First-principles data

At the r2SCAN+rVV10 level, Mg3Te2S [No. 156] shows a calculated density of 3.39 g/cm^3, a ΔE vs. competing phases of 81 meV per atom and a cohesive energy of the solid of 3.42 eV per atom.

According to DFT (r2SCAN), L-Mg2NF has a cell volume per atom of 11 Å³/atom. Experiment gives Mg2NF (I41/amd) a volume of 11.00 Å³/atom (diffraction).

According to DFT (r2SCAN), YSb3S6 [No. 11] has a formation energy from the elements of -0.8 eV per atom.

According to hybrid DFT (HSE06), Ag3SbO4 [P4122] has a calculated min. direct gap of 1.45 eV.

According to DFT (r2SCAN), Sr6N3HBr2 [P-3m1] has a cell volume per atom of 23 Å³/atom.

According to DFT (r2SCAN), the Fe4Ni(011) surface [No. 69] has an electron work function of 4.4 eV.

At the DFT (r2SCAN) level, double perovskite Ba2MgTeO6 shows a total magnetic moment per atom of 0.0 μB/atom.

According to a learned potential, Reuss's bound at 300 K, on a structure that the potential relaxed and DFT didn't, Fe13Ge2 [No. 12] has a Reuss bulk modulus at 300 K from a machine-learning interatomic potential of 162.0 GPa.

According to evGW0 from r2SCAN, GaAl3N4 [No. 6] has an evGW0 direct band gap of 5.73 eV. In experiments on GaAl3N4 (alloy, P63mc), the band gap is 5.2 eV (film, doped, 295 K, photoluminescence).

At the AFQMC on cohesion (with the RPA's size correction) level, LiBeBO3 [No. 2] shows an AFQMC cohesive energy of 5.982 eV per atom and a ratio of the correlation contribution to the total cohesive energy of 26 %.

At the r2SCAN+rVV10 level, the K2AuP(110) surface [No. 63] shows a surface energy γ of 0.5 J/m^2.

According to r2SCAN+rVV10, K2SnSe3 [P21/c] has a total magnetic moment per atom of 0.0 μB/atom.